{"compound": "SrAlGe", "space_group": "P-6m2, no. 187", "method": "r2SCAN", "volume per atom [Å^3/atom]": 25}
{"compound": "bcc potassium metal", "method": "PBE", "volume per atom [Å^3/atom]": 72, "observed": "volume = 71.77 Å³/atom (66 K, diffraction)"}